- In₂NP in P3̄m1: rev-vdW-DF2 density 6.717 g/cm³, average nearest-neighbor distance 2.505 Å, lattice parameter a 3.433 Å, c-axis length 6.653 Å, mean In-site bond distance (CN = 3) 2.414 Å
- CGe₅Si₄Sn₂ in P3m1: GGA-PBE formation energy per atom 0.3 eV atom⁻¹
- Al₄As₂PSb in Pm: GGA-PBE volume per atom 24 Å³ per atom
- zinc-blende TeZn, +2% biaxial strain in the (111) plane, other dimensions held: GW (G₀W₀@PBE) calculated energy gap 1.7 eV; vs experiment: unstrained TeZn (F-43m): band gap 2.28 eV (298 K)
- O₃W in Cmcm, +2.4% uniaxial strain along [001]: r²SCAN volume per atom 14 Å³ per atom; vs experiment: unstrained O3W (P21/c): volume 13.22 Å³/atom (diffraction)
- CdO₈W₂Zn in P2, +1.5% biaxial strain in the (100) plane: PET-OMat-S (machine-learned potential) strain energy per atom 3.345 meV per atom, average of the two in-plane principal stresses (tension taken as positive) 2.841 GPa
- BiNaTe₂ in Fdd2: MACE-MPA-0 (machine-learned potential) Debye temperature (elastic) 142.4 K
- LiNaO₄Ti₂ in C2/m, +1% biaxial strain in the (001) plane: GGA-PBEsol longest O–neighbour distance in the first coordination sphere 2.286 Å, strain component in the direction normal to (001) -0.444 %
- CdCl₃Cs in R3̄m: B3LYP calculated energy gap 4.8 eV; vs experiment: CdCl3Cs (P63/mmc): optical gap 4.75 eV (optical absorption)
- β-Si3N4 in P63/m, at 5 GPa: LDA calculated energy gap 4.2 eV; vs experiment: Si3N4 (amorphous) at ambient pressure: band gap 4.8 eV (photoelectron spectroscopy)
- Co₃Fe₂Pt₃ in P4̄m2, -1.6% biaxial strain in the (001) plane: AM05 magnetization M 1.5 μB per atom
- Mo₈Se₃Te in P3m1: LDA volume per atom 17 Å³ per atom
- C₄GeSi₄Sn in P3m1, +1.6% biaxial strain in the (11-20) plane, other dimensions held: SevenNet-0 (machine-learned potential) strain energy per atom 7.233 meV per atom, average of the two in-plane principal stresses (tension taken as positive) 5.219 GPa
- N₃NbTaZr in C2/c: GGA-PBE lattice parameter a 5.551 Å, lattice constant b 9.388 Å, c-axis length 5.455 Å, density 10.01 g/cm³, average nearest-neighbor distance 2.195 Å, β angle of the conventional unit cell 108.2 °
- CoSe in P6₃/mmc, on the lattice of TiSe: GGA-PBEsol average nearest-neighbor distance 2.573 Å, mean Co-site bond distance (CN = 6) 2.573 Å
- CrN₂Nb in P6̄m2: MACE-MPA-0 (machine-learned potential) volume per atom 10 Å³ per atom